According to HSE06 hybrid DFT, Ga2Se3 (Imm2) (on the lattice of Ga2S3) has a calculated band gap of 1.9 eV. Experiment gives unstrained Ga2Se3 (phase not stated) a band gap of 1.98 eV.
At the HSE06 hybrid DFT level, ZrGe (zirconium monogermanide) (Pnma, No. 62) shows a calculated band gap of 0.0 eV. In experiments on ZrGe (Pnma), the band gap is 0 eV (metallic, no gap).
At the HSEsol level, Cu<sub>2</sub>CrAlO<sub>4</sub> (C2/m, No. 12) shows a calculated band gap of 3.4 eV. Experimentally, Cu2CrAlO4 (alloy, R-3m) has a smallest direct gap of 3.17 eV (film, transmittance).
According to r2SCAN meta-GGA, Sr<sub>2</sub>Sn (Fm-3m, No. 225) has a calculated band gap of 0.7 eV.
According to r2SCAN meta-GGA, Cd2Sn2AsSb3 (C2) (+3% uniaxial strain along [100]) (remark: doubtful: the gap is so narrow that the bands may be crossed or inverted) has a calculated band gap of 0.0 eV.
According to AM05, MgGa<sub>2</sub>HfO<sub>6</sub> (R3, No. 146) has a calculated band gap of 3.6 eV.
At the DD-r2SCANH+SOC level, BiTaO<sub>4</sub> (bismuth tantalate) (P2/c, No. 13) shows a calculated band gap of 3.8 eV. Measurements on BiTaO4 (P-1) find a band gap of 2.77 eV (powder, UV-visible diffuse reflectance).
According to HISS, MoZn<sub>4</sub> (Im-3m, No. 229) has a calculated band gap of 0.0 eV.
At the LAK level, anti-Ruddlesden-Popper Ca4Sb2O (I4/mmm) shows a calculated band gap of 1.3 eV.
At the DFT-LDA level, Al<sub>7</sub>N<sub>2</sub>P<sub>5</sub> (R3m, No. 160) (cell parameters taken from Ga<sub>7</sub>N<sub>2</sub>P<sub>5</sub>) shows a calculated band gap of 0.3 eV.
According to HSE06 hybrid DFT, Cs2K2OIBr (I4mm, No. 107) (using the Cs2Rb2OIBr cell parameters) has a calculated band gap of 2.4 eV.
At the HSE12s level, wolframite InTaO4 (P2/c) shows a calculated band gap of 5.7 eV.